{"formula": "SiH3I", "sg": "Cmc2_1, no. 36", "case": "at 4 gigapascals", "observed": "SiH3I (P21/c) at ambient pressure: volume 19.59 Å³/atom (diffraction)", "xc": "rVV10", "atomic volume [Å³/atom]": 15}